## Al7BN8 [Cm, monoclinic]
G0W0 with the Bethe-Salpeter equation (from r2SCAN) results
calculated Eg^opt (G0W0+BSE): 5.56 eV
calculated electron–hole binding energy counted in the optical gap E_opt: 0.27 eV

## BaAl4Se7 [Pc, monoclinic]
G0W0 with the Bethe-Salpeter equation (from r2SCAN) results
calculated Eg^opt (G0W0+BSE): 4.05 eV
lowest direct excitonic transition energy from G₀W₀ and the Bethe–Salpeter equation: 4.06 eV
calculated electron–hole binding energy counted in the optical gap E_opt: 0.24 eV

## P2Cl4 [P2_1/c, monoclinic]
G0W0 with the Bethe-Salpeter equation (from r2SCAN) results
calculated Eg^opt (G0W0+BSE): 3.03 eV
lowest direct excitonic transition energy from G₀W₀ and the Bethe–Salpeter equation: 3.03 eV
calculated electron–hole binding energy counted in the optical gap E_opt: 0.98 eV

## SrTe2 [I4/mcm, tetragonal]
G0W0 with the Bethe-Salpeter equation (from r2SCAN) results
remark: estimated for the indirect exciton, with the direct one at 2.21 eV
calculated Eg^opt (G0W0+BSE): 1.13 eV

## LiInO2 [I41/amd]
G0W0 with the Bethe-Salpeter equation (from r2SCAN) results
remark: estimated for the indirect exciton, with the direct one at 4.32 eV
calculated Eg^opt (G0W0+BSE): 3.67 eV
experimental value: optical gap 4.0 eV (from a Tauc plot, at an unstated temperature, by diffuse reflectance, on a powder)

## Zn4BeS5 [I-4m2]
G0W0 with the Wannier-Mott model (from r2SCAN) results
remark: with the binding by the Wannier-Mott model
calculated Eg^opt (G0W0+BSE): 4.02 eV
lowest direct excitonic transition energy from G₀W₀ and the Bethe–Salpeter equation: 4.02 eV

## Zn3Al2Te6 [R3, rhombohedral]
G0W0 with the Wannier-Mott model (from r2SCAN) results
remark: with the binding by the Wannier-Mott model
calculated Eg^opt (G0W0+BSE): 2.91 eV
lowest direct excitonic transition energy from G₀W₀ and the Bethe–Salpeter equation: 2.91 eV

## CsPO3 [P2_1/c, monoclinic]
G0W0 with the Bethe-Salpeter equation (from r2SCAN) results
calculated Eg^opt (G0W0+BSE): 7.72 eV
lowest direct excitonic transition energy from G₀W₀ and the Bethe–Salpeter equation: 7.72 eV
calculated electron–hole binding energy counted in the optical gap E_opt: 1.13 eV

## Hf15SiO32 [P1, triclinic]
G0W0 with the Bethe-Salpeter equation (from r2SCAN) results
calculated Eg^opt (G0W0+BSE): 5.71 eV
calculated electron–hole binding energy counted in the optical gap E_opt: 0.64 eV

## AlAsO4 [I-4, tetragonal]
G0W0 with the Bethe-Salpeter equation (from r2SCAN) results
calculated Eg^opt (G0W0+BSE): 6.94 eV
lowest direct excitonic transition energy from G₀W₀ and the Bethe–Salpeter equation: 6.94 eV
calculated electron–hole binding energy counted in the optical gap E_opt: 1.63 eV

## Y2WO6 [I-42m]
G0W0 with the Bethe-Salpeter equation (from r2SCAN) results
remark: estimated for the indirect exciton, with the direct one at 5.14 eV
calculated Eg^opt (G0W0+BSE): 4.93 eV

## C13H9N5Cl2 [P-1, triclinic]
G0W0 with the Bethe-Salpeter equation (from r2SCAN) results
remark: estimated for the indirect exciton, with the direct one at 4.31 eV
calculated Eg^opt (G0W0+BSE): 4.22 eV

## Cs2HfO3 [Cmcm, orthorhombic]
G0W0 with the Bethe-Salpeter equation (from r2SCAN) results
calculated Eg^opt (G0W0+BSE): 5.36 eV
lowest direct excitonic transition energy from G₀W₀ and the Bethe–Salpeter equation: 5.38 eV
calculated electron–hole binding energy counted in the optical gap E_opt: 0.80 eV

## CaTi2SnO6 [Pmc2_1, orthorhombic]
G0W0 with the Bethe-Salpeter equation (from r2SCAN) results
remark: estimated for the indirect exciton, with the direct one at 2.95 eV
calculated Eg^opt (G0W0+BSE): 2.80 eV

## BaSr2(PO4)2 [R-3m, rhombohedral]
G0W0 with the Bethe-Salpeter equation (from r2SCAN) results
remark: estimated for the indirect exciton, with the direct one at 7.96 eV
calculated Eg^opt (G0W0+BSE): 7.78 eV

## Al4GeO8 [C2/m, monoclinic]
G0W0 with the Bethe-Salpeter equation (from r2SCAN) results
calculated Eg^opt (G0W0+BSE): 6.47 eV
lowest direct excitonic transition energy from G₀W₀ and the Bethe–Salpeter equation: 6.53 eV
calculated electron–hole binding energy counted in the optical gap E_opt: 0.81 eV